Calculated properties

1. CsAcS2 [P63/mmc]: LDA elastic constant C13 26.26 GPa, elastic constant C33 62.32 GPa, elastic constant C44 19.99 GPa, Poisson's ratio (Hill average) 0.287, longitudinal speed of sound in a polycrystal 3.545 km/s, transverse speed of sound in a polycrystal 1.936 km/s
2. trigonal GaAl₃N₃As [P3m1, trigonal], in the unit cell of GaAl₃N₃Sb: r2SCAN+rVV10 mean distance to the nearest neighbour 1.985 Å, mean distance from the As site to its 7 nearest neighbours 3.018 Å
3. tetragonal yttrium palladium phosphide (YPd₃P) [I4mm, tetragonal]: PBEsol phonon-limited resistivity at 300 K 31.1 μΩ cm
4. cubic MnZrF6 [Fm-3m], -0.5% biaxial strain in the (001) plane: HSE06 computed band gap 5.63 eV
5. orthorhombic RuCoAl intermetallic [Cmcm, orthorhombic]: r²SCAN volume 12.9 Å³/atom
6. rhombohedral Zr₂Au₃In₂ intermetallic [R-3m, rhombohedral]: PBEsol density of states within about 0.2 eV of the Fermi level 0.653 states/eV per atom, shear modulus (Hill average) 17.13 GPa, Young's modulus (Hill average) 48.92 GPa, elastic constant C11 160.7 GPa, elastic constant C12 107.9 GPa, elastic constant C13 91.89 GPa
7. SrAg2Se2 [P-3m1]: SCAN hole mass (harmonic mean over directions) 0.296 m_e
8. trigonal In₃AlP₂Sb₂ [P3m1, trigonal]: HSE06 energy of formation -0.27 eV/atom
9. rhombohedral vanadium tantalum nitride (VTa₂N₃) [R32, rhombohedral], in the unit cell of VW₂N₃: MS-PBEl density of states within about 0.2 eV of the Fermi level 0.044 states/eV per atom
10. orthorhombic perovskite BiInO₃ [Pna2₁, orthorhombic], biaxial ε∥ = +1.5%, (010) plane: PBEsol lowest optical phonon at the zone centre (negative if imaginary) 61.27 cm⁻¹
11. orthorhombic zirconium cadmium nitride (Zr₂CdN) [Cmcm, orthorhombic]: HSE06 volume 16.9 Å³/atom
12. CaMg2Pd3 [P4/mmm]: r²SCAN volume 17.5 Å³/atom
13. LaMgSi [I41md]: r²SCAN lowest optical phonon at the zone centre (negative if imaginary) 76.91 cm⁻¹
14. WTiO4 [Imm2]: PBEsol density of states within about 0.2 eV of the Fermi level 0.292 states/eV per atom, shear modulus (Hill average) 32.61 GPa, Young's modulus (Hill average) 87.06 GPa, Poisson's ratio (Hill average) 0.335, longitudinal speed of sound in a polycrystal 5.077 km/s, transverse speed of sound in a polycrystal 2.528 km/s
15. trigonal hafnium platinum sulfide (Hf₂PtS₆) [P-3m1, trigonal]: rVV10 lowest optical phonon at the zone centre (negative if imaginary) 21.90 cm⁻¹
16. monoclinic La₃Y₃InGa₂Ge₃ [C2, monoclinic]: HISS density of states within about 0.4 eV of the Fermi level 0.546 states/eV per atom
17. BaSrHf3S8 [Cm]: HSE06 lowest optical phonon at the zone centre (negative if imaginary) 59.75 cm⁻¹
18. B2 RhZn, in the unit cell of RhAl: r²SCAN electron-phonon coupling constant λ 0.203, electrons' mean free path at 300 K 18.17 nm
19. trigonal Ti₃MoAl₂ intermetallic [P-3m1, trigonal]: revTPSS (remark: doubtful: it includes the strain energy of another functional's geometry) energy of formation -0.39 eV/atom
20. SnP [I4mm]: PBEsol (remark: without LO-TO splitting) top optical phonon 226 cm-1
21. rhombohedral barium silver arsenide (Ba₂AgAs) [R-3m, rhombohedral]: PBEsol energy of formation -0.63 eV/atom
22. cubic ZnPt intermetallic [Pm-3m, cubic]: LDA volume 13.5 Å³/atom; vs lab value: ZnPt (P4/mmm): volume 14.40 Å³/atom (diffraction)
23. L10 AuCu, ε = +2% along [100], all other strain components zero: rMS-RPBEl (remark: doubtful) energy relative to the unstrained cell 3.042 meV/atom
24. tetragonal tungsten germanide (WGe₂) [I4/mmm, tetragonal]: PET-OMAD-S (machine-learned potential) bulk modulus 187 GPa